Computed values

[GW (G0W0 from PBEsol)] Ga4TeSe2S [P3m1]: calculated min. direct gap = 1.331 eV
[GFN1-xTB (tight binding)] beta-Si3N4, at 6 GPa: calculated min. direct gap = 5.390 eV; vs measured: Si3N4 (Fd-3m) at ambient pressure: band gap 4.85 eV (powder, soft X-ray emission and absorption)
[PBEsol0] cubic Li3Bi [Fm-3m], -0.75% uniaxial strain along [111]: calculated min. direct gap = 2.273 eV
[HSE06@PBE] trigonal Sn2PtS5Se [P3m1], -1% [0001] uniaxial strain: calculated min. direct gap = 2.022 eV